Computed values

Compound  Space group  System  Functional  Remark  Vacuum work function [eV]  observed
Si4CGe3  Cm, #8  (010) facet, 9.2-Å-thick slab  PBE  -  4.7  -
YAuGe  P63mc, #186  (11-20) facet, 4.5-Å-thick slab  PBE  -  4.1  -
Au  I4/mmm, #139  (100) facet, 15.2-Å-thick slab  PBE  -  4.9  Au (fcc, Fm-3m): work function 5.22 eV (single crystal, (100) face)
Cu  -  (111) slab, thickness ≈ 10 Å  r2SCAN  -  4.8  -
CuO  P42/mmc, #131  (101) facet, 10.2-Å-thick slab  PBE  -  5.4  CuO (tenorite, C2/c): work function 5.3 eV
VSi2  -  (0001) slab, t ≈ 11 Å, outermost V atoms replaced with Mo  PBE  doubtful  4.3  -
BaFe2S4  I4/m, #87  (100) facet, 10.9-Å-thick slab  RPBE  doubtful  4.3  -
rock-salt NiO  -  (001) facet, 10.2-Å-thick slab  PBE  doubtful  4.5  NiO (NaCl type, Fm-3m): work function 5.55 eV
Zr2N  P42/mnm  (001) surface, 6.6 Å film  rev-vdW-DF2  -  3.3  -
rock-salt NbC  Fm-3m, #225  (001) facet, 13.4-Å-thick slab  LDA  -  4.0  NbC (Fm-3m): work function 3.8 eV
WMn2B4  Immm, #71  (010) facet, 6.2-Å-thick slab  r2SCAN  -  5.0  -
OsRuAs4  P2/m, #10  (110) facet, 10.6-Å-thick slab  PBE  -  4.8  -
Ge  P63/mmc, #194  (0001) facet, 5.0-Å-thick slab  PBEsol  -  4.2  Ge (Fd-3m): work function 4.8 eV (in vacuum)
Pt3NiSi4  P21/m  (010) surface, 7.1 Å film  PBEsol  -  4.8  -
Fe2B  I4/mcm  (101) surface, 6.3 Å film  LDA  -  4.8  Fe2B (I4/mcm): work function 3.3 eV
AuCuSn2  P-3m1  (10-10) surface, 11.0 Å film  optB88-vdW  -  4.4  -
rock-salt InN  Fm-3m  (001) surface, 14.0 Å film  r2SCAN  -  4.3  -
Ni3Ga  -  (111) slab, t ≈ 8 Å, outermost Ga atoms replaced with Si  RPBE  -  4.4  -
TiGe2  -  (010) slab, t ≈ 11 Å, outermost Ge atoms replaced with Si  PBE  -  4.6  -
Ag  -  (11-20) film, about 7 Å thick, with Au for the outermost Ag  PBEsol  doubtful  5.0  -
TaAsBr  R3m  sheet, 2 layers  LDA  doubtful  3.9  -
OsSb2  -  (100) slab, t ≈ 9 Å, outermost Sb atoms replaced with Bi  LDA  -  4.6  -
LuScP2  P4/mmm, #123  (110) facet, 8.2-Å-thick slab  PBE  -  4.0  -
ScVSi4  -  (110) film, about 8 Å thick (on the ordered crystal's own axes), with Y for the outermost Sc  r2SCAN  doubtful: the cells may differ in a second way, such as a distortion that only some of them made, so their differences needn't come from the stated change  3.8  -
delafossite PdCoO2  R-3m  (11-20) surface, 7.0 Å film  LDA  -  4.9  PdCoO2 (R-3m): work function 7.8 eV (single crystal, (0001) face, scanning tunnelling microscopy)
2H-TaS2  P63/mmc, #194  two-dimensional structure, 4-layer  PBE+D3(BJ)  -  5.9  TaS2 (P63/mmc): work function 5.6 eV
IrV  -  (110) film, about 8 Å thick, with Pt for the outermost Ir  r2SCAN  doubtful  4.7  -
TiNiGe2  Pmn21, #31  (100) facet, 7.7-Å-thick slab  PBE  -  4.3  -
Ta2Si  I4/mcm, #140  (101) facet, 3.9-Å-thick slab  PBEsol  -  4.2  -
RuAs  Pnma, #62  (001) facet, 9.5-Å-thick slab  PBEsol  -  4.9  -
HfZrSi2  -  (100) slab, around 11 Å in thickness, indices relative to the ordered structure's axes  PBE  -  3.6  -
TiVWN3  Amm2, #38  (010) facet, 8.5-Å-thick slab  PBE  -  4.1  -